First-principles data

In in I4/mmm, (110) surface, 4.9 Å film by PBE => work function 4.0 eV; vs measured: In (I4/mmm): work function = 4.09 eV (polycrystal, photoelectric effect)
ordered Ta0.5Nb0.5C, (10-10) slab, approximately 8 Å thick, with Ge on the outermost C sites by PBE => work function 5.1 eV
WC-type NbN in P-6m2, (11-20) surface, t_film = 7.4 Å by PBE => work function 4.1 eV; vs measured: NbN (phase not stated): work function = 3.92 eV
face-centered cubic Zr, (001) surface, t_film = 8.9 Å by PBEsol => work function 4.0 eV; vs measured: Zr (P63/mmc): work function = 4.05 eV (photoelectric measurement)
tetragonal CaN2 in I4/mmm, (100) surface, t_film = 9.0 Å by PBEsol => work function 2.6 eV
hexagonal WSi2, (0001) surface, t_film = 8.9 Å by LDA => work function 4.4 eV; vs measured: WSi2 (I4/mmm): work function = 4.7 eV (300 K)
orthorhombic PtNiSi2 in Pmc21, (010) surface, t_film = 11.7 Å by PBE => work function 4.7 eV
Ca2PdCd, (010) slab, about 8 Å thick, orientation given in the ordered crystal's axes, with barium in place of the outermost calcium by PBEsol => work function 2.4 eV